{"formula": "SrMg6Al2", "sg": "No. 166", "xc": "r2SCAN+rVV10", "E_f [eV atom⁻¹]": 0.05}
{"formula": "PdRh2Nb4Se12", "sg": "No. 12", "xc": "r2SCAN+rVV10", "E_f [eV atom⁻¹]": -0.86}
{"formula": "NiAuSb2", "sg": "P-3m1", "xc": "DFT (r2SCAN)", "E_f [eV atom⁻¹]": -0.14}
{"formula": "WO3", "sg": "P21/c", "xc": "DFT (r2SCAN)", "E_f [eV atom⁻¹]": -2.31, "lab value": "WO3 (monoclinic, P21/c): formation enthalpy = -842.7 kJ/mol (298 K)"}
{"formula": "Ti2Ge", "sg": "P63/mmc", "xc": "DFT (r2SCAN)", "E_f [eV atom⁻¹]": -0.61}
{"formula": "Tm2GaTe", "sg": "Cmcm", "xc": "DFT (r2SCAN)", "E_f [eV atom⁻¹]": -1.13}
{"formula": "Ge2Ta2O7", "sg": "No. 36", "xc": "hybrid DFT (HSE06)", "E_f [eV atom⁻¹]": -2.17}
{"formula": "PtTe2", "sg": "P-3m1", "xc": "vdW-DF3-opt2", "E_f [eV atom⁻¹]": -0.38, "lab value": "formation enthalpy = -81 kJ/mol, or -0.28 eV/atom (powder, 298.15 K, calorimetry)"}
{"formula": "CaFe2Si4O12", "sg": "No. 5", "xc": "r2SCAN+U", "E_f [eV atom⁻¹]": -2.80}
{"formula": "CsPI3", "sg": "P21/c", "xc": "r2SCAN+rVV10", "E_f [eV atom⁻¹]": -0.71}
{"formula": "Ta5Al3C", "sg": "P63/mcm", "xc": "DFT (r2SCAN)", "E_f [eV atom⁻¹]": -0.41}
{"formula": "Y3RuCu2", "sg": "No. 164", "xc": "DFT (r2SCAN)", "E_f [eV atom⁻¹]": -0.28}
{"formula": "Y7In8GaTe16", "sg": "R-3m", "xc": "HSEsol", "E_f [eV atom⁻¹]": -1.01}
{"formula": "Ba4Zr3TiO12", "sg": "Im-3m", "xc": "r2SCAN+rVV10", "E_f [eV atom⁻¹]": -3.61}
{"formula": "TaFePd6", "sg": "No. 123", "xc": "DFT (r2SCAN)", "E_f [eV atom⁻¹]": -0.35}
{"formula": "Cu3GaSe4", "sg": "No. 121", "xc": "DFT (r2SCAN)", "E_f [eV atom⁻¹]": -0.40}
{"formula": "ScRuH3", "sg": "No. 221", "xc": "r2SCAN+rVV10", "E_f [eV atom⁻¹]": -0.43}
{"formula": "MnFeGa2", "sg": "Pmmm", "xc": "DFT (r2SCAN)", "E_f [eV atom⁻¹]": -0.17}
{"formula": "Ag16MgBe7Ge8S32", "sg": "I-4", "xc": "r2SCANh", "E_f [eV atom⁻¹]": -0.57}
{"formula": "Ag2Al2Se3S", "sg": "No. 5", "xc": "DFT (r2SCAN)", "E_f [eV atom⁻¹]": -0.78}
{"formula": "Zn2CoTeO6", "sg": "No. 15", "xc": "r2SCAN+U", "E_f [eV atom⁻¹]": -1.49}
{"formula": "BC8 Si", "xc": "DFT (r2SCAN)", "E_f [eV atom⁻¹]": 0.19}
{"formula": "Ca3UN4", "sg": "No. 139", "xc": "DFT (r2SCAN)", "E_f [eV atom⁻¹]": -1.50}
{"formula": "Mg8Hg8Cd16OSe31", "sg": "No. 8", "xc": "HSEsol", "E_f [eV atom⁻¹]": -0.80}
{"formula": "NaLiCdO2", "sg": "C2/m", "xc": "DFT (r2SCAN)", "E_f [eV atom⁻¹]": -1.49}
{"formula": "CuMn2F9", "sg": "No. 164", "xc": "DFT (r2SCAN)", "E_f [eV atom⁻¹]": -2.49}
{"formula": "Mg2CdZn2S5", "sg": "I-4m2", "xc": "DFT (r2SCAN)", "E_f [eV atom⁻¹]": -1.21}
{"formula": "HgCd7Al8Sb8Te8", "sg": "No. 1", "xc": "HSEsol", "E_f [eV atom⁻¹]": -0.37}
{"formula": "1T-Ta2CS2", "sg": "P-3m1", "xc": "vdW-DF3-opt2", "E_f [eV atom⁻¹]": -1.02}
{"formula": "Be2Sn2SbP3", "sg": "No. 5", "xc": "DFT (r2SCAN)", "E_f [eV atom⁻¹]": -0.19}
{"formula": "DyEr6S8", "sg": "No. 225", "xc": "DFT (r2SCAN)", "E_f [eV atom⁻¹]": -2.33}
{"formula": "Hf3TiN", "sg": "No. 12", "xc": "DFT (r2SCAN)", "E_f [eV atom⁻¹]": -0.78}